[HSE] Lu2CdO4 (Fd-3m, no. 227): calculated minimum direct band gap = 3.82 eV, calculated SOC-corrected band gap = 3.79 eV
[r2SCAN+U] Cr2UO6 (P-31m): ΔEf = -2.83 eV/atom
[r²SCAN] Ca2V2O7 (calcium pyrovanadate) (P21/c, no. 14), (010)-oriented surface, on: cation: E_ads(H2O) on a metal or metalloid ion = -1.07 eV, E_ads(NH3) on a metal or metalloid ion = -1.00 eV, ΔΔE_ads(H2O − NH3) at a metal/metalloid ion site = -0.07 eV
[r²SCAN] Tl3SbS3 (R3m, no. 160): ρ = 6.79 g/cm³, energy above the convex hull of competing phases = -8 meV atom⁻¹, atomization energy per atom = 2.96 eV/atom
[r²SCAN] CoSn2 (cobalt distannide) (I4/mcm, no. 140), (100)-oriented surface: surface energy σ = 0.83 J/m²
[HSE06+D3] SbSiTe3 (R-3): calculated energy gap = 0.71 eV [lab value: band gap 0.6 eV (powder, optical absorption edge)]
[r²SCAN] Nb3AuZn (P213, no. 198): mean atomic volume = 16.9 Å3/atom
[r2SCAN+rVV10] SbSe2 (C2/m, no. 12), (010)-oriented surface, atoms: as cut: IE (semilocal DFT) = 5.19 eV, electron affinity (semilocal DFT) = 4.43 eV
[r2SCAN+rVV10] orthorhombic Sr2Si (Pnma): ΔEf = -0.48 eV/atom [lab value: formation enthalpy -119.1 kJ/mol (powder, 298 K, Knudsen effusion mass spectrometry and weight loss)]
[G0W0 with spin-orbit coupling] Cd2GeSiP4 (I-4, no. 82): calculated energy gap = 2.15 eV
[HSE] Bi4SbSi5O18 (Pm) (remark: the magnetic order is undecided): highest magnetic moment on any atom = 0.20 μ_B, μ0M = 0.03 T, energetic preference for ferromagnetism over the lowest-lying alternative ordering = 0.0 meV per magnetic atom
[HSE] gamma-tellurium dioxide: calculated energy gap = 4.25 eV [lab value: TeO2 (amorphous): optical gap 3.44 eV]
[r²SCAN] orthorhombic dicalcium germanide: ρ = 3.04 g/cm³, energy above the convex hull of competing phases = -74 meV atom⁻¹, atomization energy per atom = 3.41 eV/atom
[r²SCAN] Zr6ON (R32, no. 155), S interstitial: S binding energy (one added atom) = 2.86 eV, V(host + one S atom) − V(host) = 13.1 Å^3, net cell magnetic moment change ΔM for one added S atom = 0.00 μ_B
[r2SCAN+D3] Mg4Te3Se (P-4m2), (100) surface: IE (semilocal DFT) = 6.14 eV, electron affinity (semilocal DFT) = 3.30 eV
[r²SCAN] Zr4IrCu (I422), (312) surface: surface energy σ = 1.86 J/m²
[r2SCANh] CdZn15Ta8N24 (P1, no. 1): net magnetization = 0.00 μ_B/atom
[r²SCAN] LaIrSb (Pnma, no. 62): mean atomic volume = 23.4 Å3/atom
[r2SCAN+rVV10] ScTe4 (P4/mcc, no. 124): ΔEf = -0.65 eV/atom
[r²SCAN] LiCu2SbS4 (I-42m, no. 121), (001)-oriented surface (remark: may be polar): surface energy σ = 0.75 J/m²
[HSE] Sr6CaSn(BO3)6 (R-3): calculated minimum direct band gap = 5.95 eV, calculated SOC-corrected band gap = 5.88 eV
[r2SCAN+rVV10] Rb3AuSn4 (Pmmn, no. 59), neutral Sn vacancy: vacancy-induced Δμ_tot = 0.00 μ_B
[band alignment in G0W0 (on r2SCAN's bands)] LiGe3SbTe5 (R3m, no. 160), (11-20)-oriented surface: G₀W₀ ionisation potential (IP) = 5.39 eV, depth of the G0W0 conduction band minimum below the vacuum level at the most stable surface = 4.36 eV
[r²SCAN] VBO4 (I-4, no. 82), (112)-oriented surface: surface energy σ = 0.32 J/m²